* Al4CO4 (Cmc21), temperature: 300: HSE06 hybrid DFT κL along the highest-κL direction (BTE, HSE06, 300 K) 60.58 W/m-K, Tr(κL)/3 of the isotope-pure crystal at room temperature from the phonon Boltzmann equation with HSE06 48.64 W/m-K, four-phonon scattering rate normalized to the total rate for heat-carrying phonons at room temperature (BTE at the HSE06 level) 3.2 %, phonon mean free path at 50% cumulative lattice thermal conductivity at room temperature (BTE, HSE06) 204.1 nm, lattice thermal conductivity along the a axis at room temperature from the Boltzmann transport equation with HSE06 60.58 W/m-K, κL along b at room temperature (BTE, HSE06) 37.91 W/m-K
* SrPdIn2 (Cmcm): r2SCAN meta-GGA enthalpy of formation -0.7 eV/atom
* double perovskite strontium copper tellurate: r²SCAN+U+rVV10 largest site-resolved magnetic moment 0.73 μB, magnetisation μ0M 0.00 T, min(E_non-FM) − EFM -4 meV per magnetic atom [experiment: ordered moment = 0.69 μB (tetragonal double perovskite, powder, for Cu, 1.5 K, neutron diffraction)]
* inverse perovskite InSc3C(210) surface: r2SCAN meta-GGA WF 3.3 eV
* ordered Ge0.5Si0.5S2 (I-4): r²SCAN+rVV10 net magnetization 0.0 μB/atom
* PtGeS (Pca2_1): r2SCAN meta-GGA r2SCAN phonon thermal conductivity in the a direction at room temperature from Boltzmann transport theory 23.04 W/m-K, lattice thermal conductivity along the b axis at room temperature (BTE, r2SCAN) 18.99 W/m-K, lattice thermal conductivity κL in the c direction at room temperature from the phonon BTE with the r2SCAN functional 25.28 W/m-K, phonon mean free path at 50% cumulative lattice thermal conductivity at room temperature (BTE, r2SCAN) 141.9 nm, Tr(κL)/3 of the isotopically pure material at room temperature (BTE, r2SCAN functional) 23.30 W/m-K, four-phonon contribution to the total scattering rate of heat-carrying phonons at room temperature (BTE, r2SCAN) 3.2 %
* InNi2Nd2 (P4/mbm): r²SCAN+rVV10 enthalpy of formation -0.4 eV/atom
* Cu2MgSnTe4 (I-42m): perturbation theory (r²SCAN) ε∞ (AMSET input) 11.8
* MoTa(110) surface (Cmmm): r2SCAN meta-GGA WF 4.2 eV
* RuPr3Ge2 (Pnma): r²SCAN+rVV10 volumetric mass density 7.30 g/cc, formation energy with respect to competing phases 28 meV per atom, DOS at EF 0.70 per eV per atom
* SrZr5O11 (Cmcm): HSE06 hybrid DFT calculated E_gap 5.4 eV
* sinhalite (AlMgBO4): r²SCAN+rVV10 r2SCAN phonon thermal conductivity in the a direction at room temperature from Boltzmann transport theory 12.83 W/m-K, lattice thermal conductivity along the b axis at room temperature (BTE, r2SCAN) 23.91 W/m-K, lattice thermal conductivity κL in the c direction at room temperature from the phonon BTE with the r2SCAN functional 25.02 W/m-K, phonon mean free path at 50% cumulative lattice thermal conductivity at room temperature (BTE, r2SCAN) 49.4 nm, Tr(κL)/3 of the isotopically pure material at room temperature (BTE, r2SCAN functional) 21.05 W/m-K, four-phonon contribution to the total scattering rate of heat-carrying phonons at room temperature (BTE, r2SCAN) 3.1 %
* Pt3Ca (Pm-3m): r2SCAN meta-GGA net magnetization 0.0 μB/atom
* chalcopyrite CuBSe2: r²SCAN with independent particles and HSE06's gap, at long wavelengths zero-frequency birefringence at the independent-particle level 0.037, zero-frequency IPA refractive index n(0) 2.83
* cinnabar-type mercuric selenide(10-10) surface: r2SCAN meta-GGA surface energy σ 0.1 J/m2
* PdMoZr2 (P4/mmm): r2SCAN meta-GGA V/N 19 Å3/atom
* Cd2TeSe (P-4m2), temperature: 300, mass of: Se, mass: 127.6: Boltzmann equation in r²SCAN+rVV10, with Se's mass set to 127.6 directionally averaged κL at room temperature from the r2SCAN phonon BTE with one element's mass altered 3.64 W/m-K, largest principal value of the r2SCAN BTE lattice thermal conductivity tensor at room temperature with the mass of one element artificially altered 3.74 W/m-K, smallest principal component of the lattice thermal conductivity tensor at room temperature from the Boltzmann transport equation with r²SCAN and a modified mass for one element 3.45 W/m-K, ratio of κph along the most conductive direction to that along the least conductive at room temperature with one element assigned a different mass (Boltzmann transport, r²SCAN meta-GGA) 1.09, direction-averaged κL at room temperature without isotope scattering (r2SCAN phonon BTE, modified atomic mass for one element) 3.68 W/m-K, mean fractional linewidth ⟨Γ/ω⟩ at room temperature from the phonon BTE (r2SCAN, one element assigned a different mass) 2.75 %
* In2Ni2Sc (P-3m1): r2SCAN meta-GGA volumetric mass density 7.42 g/cc, formation energy with respect to competing phases 13 meV per atom, atomization energy per atom 4.03 eV/atom, DOS at EF 0.34 per eV per atom
* ordered Hf0.5Zr0.5Ge2 (Amm2): the bands' velocities (r²SCAN, with PBEsol's spin-orbit correction) plasma frequency ωp (r²SCAN, with any spin-orbit correction) 3.53 eV
* Nb3SiN (Cmcm): r2SCAN meta-GGA phonon mean free path at 50% cumulative lattice thermal conductivity at room temperature (BTE, r2SCAN) 60.3 nm, four-phonon contribution to the total scattering rate of heat-carrying phonons at room temperature (BTE, r2SCAN) 4.7 %
* GeSiO3 (R-3): perturbation theory (r²SCAN) ε∞ (AMSET input) 4.6
* HgNa2S2 (Pbca): r²SCAN+rVV10 modulus of elasticity in shear 10 GPa, Young's modulus E 26 GPa
* Ca5Bi3 (P63/mcm): r²SCAN+rVV10 (remark: the magnetic order is undecided) net magnetization 0.1 μB/atom
* ordered KTe0.5Se1.5 (P2_1/c): r²SCAN+rVV10 volumetric mass density 3.55 g/cc, formation energy with respect to competing phases 8 meV per atom, atomization energy per atom 2.90 eV/atom
* Bi2Tl2La (Cmcm): r²SCAN+rVV10 net magnetization 0.0 μB/atom
* Sc2CdS4 (Fd-3m): r2SCAN meta-GGA modulus of elasticity in shear 27 GPa, Young's modulus E 72 GPa
* monoclinic cupric fluoride: Boltzmann equation in the hybrid HSE06 off-diagonal share of the phonon thermal conductivity at room temperature calculated with HSE06 5.05 %, mean relative phonon linewidth at room temperature (HSE06) 3.0 %
* TlSm2H2(103) surface (I4/mmm): r2SCAN meta-GGA surface energy σ 1.0 J/m2
* FeV3(PO4)6 (R3): r²SCAN+U phonon mean free path at 50% cumulative lattice thermal conductivity at room temperature (BTE, r2SCAN+U) 3.5 nm, 4-phonon to total scattering rate ratio τ_4ph⁻¹/τ_tot⁻¹ for heat-carrying modes (phonon BTE, r2SCAN+U, 300 K) 26.0 %
* La7Rh3 (P63mc): DFT (PBEsol) net magnetization 0.0 μB/atom
* Cu2YSi2(103) surface (I4/mmm): DFT (PBEsol) surface energy σ 1.5 J/m2
* iron(II) niobate (FeNb2O6) (Pbcn): r2SCAN meta-GGA enthalpy of formation -2.6 eV/atom